Calculated properties

| formula | symmetry | system | method | remark | result | measured |
|---|---|---|---|---|---|---|
| Ni4GeSi3 | Pm | Co substituting for Si (site 1 of 3), 1 in 12 | DFT (LDA) | doubtful: it includes the strain energy of another functional's geometry | substitutional energy 2.36 eV | - |
| β-GaSe | No. 194 | sheet, 1 layer | MACE-MPA-0+D3(BJ) (machine-learned potential) | - | cleavage energy 0.33 J m-2 | - |
| In2Ga3AlN6 | P3m1 | neutral N vacancy (site 1 of 6), 48-atom cell | DFT-PBEsol | doubtful | net spin magnetic moment per cell 0.250 μ_B; maximum site-projected spin moment 0.010 μ_B | - |
| GaAlO3 | R32 | Zr substituting for Al, 1 in 8 | MACE-MPA-0 (machine-learned potential) | - | substitutional energy 0.05 eV | - |
| Ga5PAs4(11-20) surface | No. 160 | 4.0 Å film | HSE06+D3(BJ) | - | calculated energy band gap 2.29 eV | bulk Ga5PAs4 (alloy, F-43m): band gap 1.62 eV (300 K) |
| BaPbS2O8 | No. 26 | neutral S-site vacancy (V_{S}) (site 2 of 2), 24-atom cell | PBE0@PBE | doubtful | calculated maximum bandgap in the neighbourhood of the Fermi energy 2.282 eV | - |
| In3GaO6 | No. 146 | Cd substitutional on Ga (Cd_{Ga}), 1 in 4 | MACE-MPA-0+D3(BJ) (machine-learned potential) | - | substitutional energy 2.80 eV | - |
| Pd2Cu3(10-11) surface | No. 166 | 9.3 Å film | EAM (force field) | - | surface energy 1.69 J m-2 | - |